In the lab, KZn13 (Fm-3c) shows a volume of 16.94 Å³/atom (diffraction). We ran r²SCAN on KZn13 [Fm-3c] and found that its cell volume per atom is 16.0 Å³ per atom. We ran Meep, on r2SCAN+rVV10 with the gap of HSE06 on Hg4As6O11 [C2/c] (gap: HSE06, wavelength: 225, period: 100, width: 30, height: 150) and found that its polarization extinction ratio (PER) of the wire grid at 225 nm is 28.9 dB and its pass-axis transmittance of the wire grid at 225 nm is 41 %. We ran r2SCAN+DMFT at 600 K with no U on the anions, paramagnetic, at long wavelengths on dinickel trioxide (Ni2O3) [R-3] (double counting: following, bands: r2scan, kelvin: 600, wavelength: 633) and found that its long-wavelength refractive index from DMFT is 4.69. When dibismuth tetroxide (BiO2) [C2/c] is calculated with r²SCAN, the density is 9.34 g/cm3, the energy above the convex hull of competing phases is -1 meV/atom and the cohesive energy (E_coh) is 3.75 eV atom⁻¹. When ScTaCo2Bi2 [I-42d] is calculated with r²SCAN, the cell volume per atom is 18.9 Å³ per atom. When the (0 0 1) Cs2Te2S surface [Pnma] is calculated with r²SCAN, the surface energy σ is 0.15 J m⁻². When dititanium monoxide (Ti2O) [P4_2/mnm] is calculated with r²SCAN, the enthalpy of formation is -1.93 eV atom⁻¹. We ran HSE06+D3 on GaSbTe [R-3m] and found that its calculated E_gap is 0.00 eV. We ran r²SCAN on BaAuO2 [P4/mmm] and found that its energy above the convex hull of competing phases is 120 meV/atom and its density of states at the Fermi level is 0.11 per eV per atom. When the (0 0 1) Cr9C7N2 surface [Amm2] (nonmagnetic calculation) is calculated with r²SCAN, the surface energy σ is 3.64 J m⁻². We ran r2SCAN, averaged at 300 K, over all directions on Li2SiS3 [Cmc2_1] and found that its mean hole effective mass m_h* is 1.45 m₀. When K2Mg2(SO4)3 [P213] is calculated with HSE, the high-frequency relative permittivity is 2.29, the minimum optical phonon frequency at q = 0 is 37 1/cm and the frequency of the highest optical mode at the Γ point (LO–TO splitting included) is 1277 1/cm.